Calculated properties

1. HfS$_{4}$Zr (space group I-4m2): LDA volume 22 Å³/atom
2. AgBr (space group Fm-3m): r²SCAN+D4 volume 24 Å³/atom [experimental value: volume = 24.07 Å³/atom (diffraction)]